With PBEsol, we obtain for nickel monoboride in Pm-3m, No. 221 (remark: without LO-TO splitting) an ω_max(Γ) of 341 cm⁻¹. Calculations on CaCdO2 in P4/mmm, No. 123 (+2.4% biaxial strain parallel to (001)) with PBE (remark: without LO-TO splitting) yield an ω_max(Γ) of 399 cm⁻¹. With PBEsol, we obtain for WC-type niobium(III) nitride (remark: without LO-TO splitting) an ω_max(Γ) of 547 cm⁻¹. With PBEsol, we obtain for tetragonal strontium magnesium molybdenum oxide (remark: without LO-TO splitting) an ω_max(Γ) of 807 cm⁻¹. With PET-OMat-S (machine-learned potential), we obtain for Ag2Cu2In3Sn in Pmm2, No. 25 (remark: without LO-TO splitting) an ω_max(Γ) of 167 cm⁻¹. With PET-OMAD-S (machine-learned potential), we obtain for YGa2AlN4 in P2/m, No. 10 (remark: without LO-TO splitting) an ω_max(Γ) of 684 cm⁻¹. Calculations on TiGa in P4/mmm, No. 123 (same cell size and shape as MnGa) with PET-OMat-S (machine-learned potential) (remark: without LO-TO splitting) yield an ω_max(Γ) of 349 cm⁻¹. With PW91, we obtain for Cd2AsCl in P3m1 (+2% uniaxial strain along [0001]) (remark: without LO-TO splitting) an ω_max(Γ) of 203 cm⁻¹. With r2SCAN, we obtain for B2 VRu (remark: without LO-TO splitting) an ω_max(Γ) of 56 cm⁻¹. Calculations on wurtzite indium monoarsenide (+1% biaxial strain parallel to (0001)) with PBE (remark: without LO-TO splitting) yield an ω_max(Γ) of 195 cm⁻¹. In experiments on InAs (P63mc), the highest zone-centre phonon is 217.2 cm⁻¹ (nanostructure, 78 K, Raman scattering). With SevenNet-l3i5+D3(BJ) (machine-learned potential), we obtain for Sc2HfGeO7 in Cmc2_1, No. 36 (remark: without LO-TO splitting) an ω_max(Γ) of 796 cm⁻¹. With PET-OMAD-S (machine-learned potential), we obtain for InGa2P3 in P3m1, No. 156 (-3.6% biaxial strain parallel to (11-20)) (remark: without LO-TO splitting) an ω_max(Γ) of 388 cm⁻¹. Calculations on FePt2Ni in P3m1 with PET-OMat-S (machine-learned potential) (remark: without LO-TO splitting) yield an ω_max(Γ) of 284 cm⁻¹. With MACE-MPA-0 (machine-learned potential), we obtain for TiSi3C4 in P3m1, No. 156 (remark: without LO-TO splitting) an ω_max(Γ) of 788 cm⁻¹. With WC, we obtain for rhombohedral germanium(II) telluride (remark: without LO-TO splitting) an ω_max(Γ) of 123 cm⁻¹. Measurements on it find a highest zone-centre phonon of 122 cm⁻¹ (rhombohedral, A1 mode, Raman). Calculations on SnSiGe2 in I-42d, No. 122 with GFN1-xTB (tight binding) (remark: without LO-TO splitting) yield an ω_max(Γ) of 355 cm⁻¹.